- Ca2ZrMnO6 in Fm-3m: MS-B86bl (remark: not the ground state) maximum atom-resolved spin moment 2.717 μ_B
- Nb4Mo in I4/m: r2SCAN mean atomic volume 17.5 Å³/atom
- TaMoS3Te in P3m1: HSE06+D3(BJ) computed E_g 0.00 eV
- ZnSe in R3m: AM05 mean atomic volume 22.6 Å³/atom [experimental value: ZnSe (F-43m): volume 22.55 Å³/atom (diffraction)]
- MgZn4Se3Te2 in Cm: PET-MAD-S 1.6 (machine-learned potential) ΔH_f -0.86 eV per atom
- Sc4HfCd in P4/mmm: vdW-DF2 computed E_g 0.00 eV
- Ni2B in I4/mcm, -1% biaxial strain in the (001) plane: PBEsol computed E_g 0.00 eV [experimental value: unstrained Ni2B (I4/mcm): band gap 0 eV (metallic, no gap)]
- Ba2NiHg in R3m: r2SCAN (remark: doubtful: two programs disagree under PBEsol) lattice constant c 25.40 Å
- BaSr3Ca2O6 in C2/m: rigid-ion Morse (force field) polycrystalline shear modulus in the Voigt-Reuss-Hill approximation 43.43 GPa, Hill Young's modulus E_H 110.4 GPa, max. Γ phonon freq. (computed cell) 472.5 cm-1, Hill-averaged Poisson ratio 0.271, v_L (polycrystal) 5.339 km s⁻¹, transverse sound velocity v_t of the polycrystalline aggregate 2.993 km s⁻¹
- InGaO3 in Cmc2_1: LDA computed smallest valence-to-conduction band gap at the same k-point 1.635 eV [experimental value: InGaO3 (β-Ga2O3 type, C2/m): band gap 3.3 eV (approximate)]
- HfAgGa in P-6m2: PBEsol bulk modulus B 131 GPa
- La4PdPtSi6 in C2: SCAN density of states within about 0.4 eV of the Fermi energy 0.439 states/eV per atom
- TaCo2B4 in Immm: rVV10 (remark: doubtful: it includes the strain energy of another functional's geometry) ΔH_f -0.44 eV per atom
- BiSb3S4Br4 in P1: r2SCAN+D3(BJ) ΔH_f -0.67 eV per atom
- ordered Hg0.5Zn0.5Te in P-4m2, under biaxial strain of +1.5% in the (001) plane: GW (G0W0 from r2SCAN) computed E_g 0.80 eV
- 2H-tungsten diselenide, uniaxially strained by -1% along [11-20]: r2SCAN+D3(BJ) cell length a 3.296 Å, lattice constant c 13.10 Å, crystallographic density D_x 9.269 g/cm³, average nearest-neighbor distance ⟨d_NN⟩ 2.525 Å, shortest W nearest-neighbour distance 2.525 Å, distance from tungsten to the furthest atom in its first coordination sphere 2.533 Å [experimental value: unstrained WSe2 (P63/mmc): density 9.2 g/cm³; unstrained WSe2 (hexagonal, P63/mmc): a = 3.29, c = 12.95 Å]